Calculated properties

| compound | symmetry | system | measured | method | volume [A^3/atom] |
|---|---|---|---|---|---|
| LiIrGe2O6 | R3 | - | - | MACE-MPA-0 (machine-learned potential) | 10.0 |
| Au₄AgBi | C2/m | - | - | r2SCAN | 19.6 |
| naphthalene (C₁₀H₈) | - | under 1 GPa pressure | C10H8 (P21/c) at ambient pressure: volume = 10.22 Å³/atom (173 K, diffraction) | rVV10 | 8.7 |
| TaPCl | Cm | - | - | r2SCAN+D3(BJ) | 18.9 |
| PbTe | P6₃/mmc | -1% axial strain in the [0001] direction | unstrained PbTe (Fm-3m): volume = 29.18 Å³/atom (diffraction) | LDA | 33.4 |
| δ-HfN | - | - | volume = 11.53 Å³/atom (diffraction) | MS2 | 11.4 |
| palmierite-type Sr₃V₂O₈ | - | (101̄0)-plane biaxial strain: -1% | unstrained Sr3V2O8 (R-3m): volume = 14.10 Å³/atom (diffraction) | PBEsol | 13.7 |
| Rb₃SbBr₆ | Fm3̄m | - | - | PET-OMat-S (machine-learned potential) | 44.7 |
| A15 Cr₃Ge | - | (111)-plane biaxial strain: -4.5% | - | PBEsol | 11.0 |
| L12 PtNi₃ | - | FM | - | r2SCAN | 11.9 |
| BaLi2HfSe4 | I-42m | - | - | PET-OMAD-S (machine-learned potential) | 26.3 |
| SrSb₄O₆Br₂ | I4/mmm | (001)-plane biaxial strain: +0.75% | - | SevenNet-l3i5+D3(BJ) (machine-learned potential) | 17.7 |